Simulation summary

crystal	symmetry	functional	volume [Å3/atom]	measured
KCuZrS3	Cmcm	DFT (r2SCAN)	22	-
triclinic La$_{36}$W$_{5}$AsO$_{72}$	P-1, no. 2	DFT (r2SCAN)	16	-
rhombohedral Ce$_{3}$Rh$_{4}$	R-3, no. 148	DFT (r2SCAN)	20	-
BaZnAsF	P4/nmm	hybrid DFT (HSE06)	22	-
SrW5B18	P3m1	DFT (r2SCAN)	10	-
tetragonal CuIn$_{5}$S$_{8}$	P-42m, no. 111	DFT (r2SCAN)	25	-
orthorhombic LiIn$_{2}$I$_{3}$	Pnma, no. 62	DFT (r2SCAN)	38	-
hexagonal Zr$_{6}$FeSn$_{2}$	P-62m, no. 189	DFT (r2SCAN)	22	-
cubic ScNi$_{4}$Zn	F-43m, no. 216	DFT (r2SCAN)	12	-
Ag2HgSiTeSe3	Cm	r2SCAN+rVV10	26	-
tetragonal Cu$_{8}$MgZn$_{15}$Al$_{8}$S$_{32}$	I-4, no. 82	B3LYP	20	-
monoclinic Ag$_{2}$HgGeTe$_{2}$Se$_{2}$	C2, no. 5	HSE06+D3	28	-
Fe2AlGe	Fm-3m	DFT (r2SCAN)	12	-
monoclinic Sr$_{2}$Ti$_{3}$Ta$_{4}$O$_{18}$	P2$_{1}$/c, no. 14	DFT (r2SCAN)	12	-
HgTl2Te	R-3m	r2SCAN+rVV10	32	-
orthorhombic TiNF	Pmmn, no. 59	optB86b-vdW	12	-
hexagonal Y$_{4}$InN$_{3}$	P6$_{3}$/mmc, no. 194	DFT (r2SCAN)	18	-
rhombohedral TlAuO$_{2}$	R-3m, no. 166	DFT (PBEsol)	16	-
triclinic Cs$_{8}$Au$_{8}$RuI$_{15}$Br$_{8}$	P1, no. 1	r2SCAN+rVV10	38	-
tetragonal Zr$_{2}$Au$_{3}$	P4/nmm, no. 129	DFT (PBEsol)	19	-
rhombohedral Zn$_{2}$GeO$_{4}$	R-3, no. 148	r2SCANh	13	volume 13.41 Å³/atom (diffraction)
monoclinic Zn$_{17}$FeW$_{18}$N$_{36}$	C2/m, no. 12	DFT (r2SCAN)	10	-
Hf5Ge4	Pnma	revTPSS	18	-
orthorhombic MgCdSeS	Pna2$_{1}$, no. 33	DFT (r2SCAN)	26	-
tetragonal MgGeP$_{2}$	I-42d, no. 122	HSEsol	22	-
SrPd2As2	I4/mmm	r2SCAN+rVV10	20	-
triclinic RbNbO$_{3}$	P-1, no. 2	DFT (r2SCAN)	17	volume 17.24 Å³/atom (diffraction)
cubic TiSb	P2$_{1}$3, no. 198	DFT (r2SCAN)	20	TiSb (P63/mmc): volume 22.91 Å³/atom (diffraction)
rhombohedral Hf$_{3}$ZrO	R3, no. 146	DFT (r2SCAN)	18	-
monoclinic Ga$_{7}$Nb$_{8}$BO$_{32}$	Cm, no. 8	r2SCANh	12	-
Hg2Au3In3Te8	P-4	r2SCAN+rVV10	33	-
orthorhombic Ca$_{23}$CuSn$_{4}$O$_{32}$	Amm2, no. 38	r2SCANh	14	-